Simulation summary

BaSrRu$_{2}$O$_{6}$ [Pmma, orthorhombic], Pmma ordering, 33% unlike pairs | r²SCAN (remark: doubtful: it includes the strain energy of another functional's geometry) | total-energy difference E − E(ordered Imm2): -5.630 meV per atom
B$_{4}$N$_{3}$P [Imm2, orthorhombic] | DFT-LDA | volume: 10.2 A^3/atom
PbHgSSe [Pmm2, orthorhombic], at a pressure of 6 GPa | SCAN | N(E) within ~0.2 eV of E$_{F}$: 0.198 states/eV per atom | average band velocity magnitude at E$_{F}$: 8.575 10⁵ m/s
Pb$_{3}$Sn$_{2}$S$_{2}$Se$_{3}$ [R3m, rhombohedral], +3% equibiaxial strain in (001), other strain components zero | PBE0 (remark: doubtful: the step to a band edge, which was taken from another method's bands, may not hold here) | calculated band gap E$_{g}$: 0.91 eV
InTe, two-dimensional crystal | PW91 | E$_{vac}$ − E$_{CBM}$: 4.17 eV
wurtzite MgO [P6$_{3}$mc, hexagonal] | HSE06@PBE | calculated minimum direct band gap: 5.068 eV; vs expt.: MgO (magnesia, Fm-3m): band gap 7.8 eV
Mn$_{3}$FePd$_{3}$Ni [Imm2, orthorhombic], under uniaxial strain of +1.5% in the [100] direction | GGA-PBEsol (remark: not the ground state) | N(E) within ~0.2 eV of E$_{F}$: 0.826 states/eV per atom | spin polarisation in the vicinity of the Fermi level: -62.19 % | largest on-site spin moment: 3.671 Bohr magnetons | strain energy: 0.750 meV per atom | uniaxial stress (+ tensile, − compressive): 1.419 GPa
YLuAl2O6 [P-3m1] | MACE-MPA-0 (machine-learned potential) | bulk modulus: 172 GPa
SnMgO$_{2}$ [P2$_{1}$/m, monoclinic], -1.5% equibiaxial strain in (001), other strain components zero | PBE0@PBE | calculated band gap E$_{g}$: 3.18 eV
HfPtS$_{4}$ [P2/m, monoclinic] | PBE+D3(BJ) | electron band mass: 0.44 m₀
CoMnVS$_{4}$ [Imma, orthorhombic] | WC | N(E) within ~0.4 eV of E$_{F}$: 0.592 states/eV per atom | spin polarisation in the vicinity of the Fermi level: 19.96 % | largest on-site spin moment: 3.670 Bohr magnetons
γ-WO$_{3}$, under uniaxial strain of -1% in the [010] direction | GGA-PBEsol | first-shell W bond distance (max.): 2.105 Å | strain averaged over the two transverse directions: -0.093 %
SnSi7 [P-43m], +1% biaxial strain in the (001) plane | r²SCAN (remark: without LO-TO splitting) | highest Γ-point phonon frequency: 480 cm^-1
Cu2PbGeSe4 [I-4], -4.5% biaxial strain in the (001) plane | PET-OMAD-S (machine-learned potential) | volume: 23.9 A^3/atom
TaSi$_{5}$C$_{3}$Ge$_{3}$ [Pm, monoclinic] | WC (remark: doubtful: it includes the strain energy of another functional's geometry) | E$_{form}$: 0.28 eV per atom
Fe$_{6}$PtCo [P4/mmm, tetragonal] | DFT-LDA | net magnetization: 2.17 μ_B/atom
HfGeO$_{4}$ [Cmmm, orthorhombic], -1.6% equibiaxial strain in (010) | MACE-MPA-0 (machine-learned potential) | volume: 10.9 A^3/atom; vs expt.: unstrained HfGeO4 (I41/a): volume 10.34 Å³/atom (diffraction)
PbTaAsO$_{6}$ [P312, trigonal] | r²SCAN | volume: 13.6 A^3/atom
InSbTe2 [I4/mcm] | GGA-PBEsol | E$_{form}$: 0.00 eV per atom
GeSiO$_{4}$ [C2, monoclinic], at a pressure of 6 GPa | GGA-PBE | first-shell Si bond distance (max.): 1.639 Å | (V − V$_{0}$)/V$_{0}$: -16.62 %
ZrCoH$_{3}$ [Cmcm, orthorhombic] | MACE-MPA-0 (machine-learned potential) | volume: 7.8 A^3/atom
GaAl2P3 [Cmc21], Cmc21 order with 44% unlike pairs | HSE06@PBE | calculated minimum direct band gap: 2.613 eV
NaLaHf$_{2}$O$_{6}$ [I$\bar{4}$2m, tetragonal], under uniaxial strain of -1% in the [001] direction | GGA-PBEsol | strain averaged over the two transverse directions: 0.269 %
PbBi$_{2}$Te$_{4}$ [I$\bar{4}$m2, tetragonal] | PW91 | volume: 37.2 A^3/atom